Calculated properties

We ran r²SCAN on TiHf$_2$NbC$_4$ (C2/m) and found that its volume is 11.6 Å³/atom. We ran vdW-DF on MgSnO2 (P4mm) and found that its volume is 20.1 Å³/atom. When BaGdCuTe$_3$ (Cmcm) is calculated with PBE+U, the volume is 32.2 Å³/atom. We ran MACE-MPA-0 (machine-learned potential) on Gd$_2$YO$_2$ (I4/mmm) and found that its volume is 25.7 Å³/atom. When K$_2$SnWO$_6$ (P4/mmm) is calculated with PBEsol, the volume is 12.8 Å³/atom. Experimentally, Mg (P63/mmc) has a volume of 23.24 Å³/atom (diffraction). We ran SevenNet-0 (machine-learned potential) on Mg (Im-3m) and found that its volume is 22.8 Å³/atom. When WMoO6 (Cmm2) (+3% uniaxial strain along [001]) is calculated with PBE, the volume is 14.6 Å³/atom. In experiments on CdO (Fm-3m), the volume is 12.94 Å³/atom (diffraction). When zinc blende cadmium(II) oxide is calculated with PET-OMat-S (machine-learned potential), the volume is 17.1 Å³/atom.